RuIr in P-3m1; GGA-PBEsol; volume: 13.7 Å³/atom
Hf2GeSiO8 in Cmm2; HSE06@PBE; computed band gap: 4.69 eV
ZnS in P63/mmc; GGA-PBE; energy relative to the R3m structure: 337.8 meV/atom
InBSb2 in P3m1; GGA-PBEsol; bulk modulus: 57 GPa
MnFeNi6 in P4/mmm; GGA-PBE; net moment: 1.23 μB/atom
W3MoO12 in P4mm, +1.5% biaxial strain in the (001) plane; PET-MAD-S 1.6 (machine-learned potential); volume: 14.2 Å³/atom
Fe3GaO6 in R3; GGA-PBEsol (remark: doubtful); mean electron mass: 2.91 m_e
Ta7Nb in Im-3m; GGA-PBE; lowest optical phonon at the zone centre (negative if imaginary): 87.01 cm⁻¹
CaMn2SnO6 in Amm2; r²SCAN; largest spin moment on one atom: 3.520 μB
SrTlVO4 in P212121; PBE+U; largest spin moment on one atom: 0.000 μB
LiCrS2 in C2/m, +1% uniaxial strain along [001]; r²SCAN; net moment: 0.00 μB/atom
h-BN; LDA+SOC; computed smallest direct gap: 3.411 eV; vs experiment: BN (hexagonal (layered), P63/mmc): smallest direct gap = 6.42 eV (film, 300 K, photocurrent excitation spectroscopy)
Sn2Hf4C3Ge3 in P3m1; rev-vdW-DF2; density: 8.240 g/cm³; mean distance to the nearest neighbour: 2.360 Å; lattice constant a: 3.377 Å; lattice constant c: 24.59 Å; mean distance from the Hf site to its first shell of neighbours: 2.513 Å
antifluorite K2ReBr6 in Fm-3m; r²SCAN (remark: not the ground state); lattice constant a: 10.45 Å; density: 4.327 g/cm³; mean distance to the nearest neighbour: 2.781 Å; shortest distance from Br to its first shell of neighbours: 2.520 Å; longest distance from Br to its first shell of neighbours: 2.520 Å; vs experiment: a = 10.385 Å (K2PtCl6 type), density = 4.4 g/cm³ (J1_1 type, X-ray density)
ScAl3N4 in P-43m, on the lattice of GaAl3N4; GW (G0W0@PBE); computed band gap: 4.42 eV
HfZr3Se8 in P-3m1; optB88-vdW (remark: without LO-TO splitting); top optical phonon: 249 cm-1
PbCd5Se6 in P3m1, +1.2% biaxial strain in the (0001) plane; HSE06@PBE; computed smallest direct gap: 1.558 eV
CsKCa2Sb2 in Pmmm; DFT-LDA; density of states within about 0.2 eV of the Fermi level: 0.299 states/eV per atom
Al2NP in R3m, +0.5% uniaxial strain along [1-100]; HSE; computed band gap: 0.29 eV
Sn4S5Se3 in Cm, Cm order with 46% unlike pairs; DFT-LDA; energy relative to the Cm order with 33% unlike pairs: -3.340 meV/atom
Ge2SSe, sheet, +1% uniaxial strain along a shortest lattice vector; LAK (remark: doubtful); electron affinity: 2.96 eV
elpasolite Cs2LiYCl6, at 1.5 GPa; HSE03; computed smallest direct gap: 6.072 eV; vs experiment: Cs2LiYCl6 (Fm-3m) at ambient pressure: band gap = 7.5 eV (estimate from optical spectroscopy)
WSSe, sheet; PW91; hole mass (harmonic mean over directions): 0.466 m_e
luzonite-type Ga3InAs4; PBE+D3; energy of formation: -0.32 eV/atom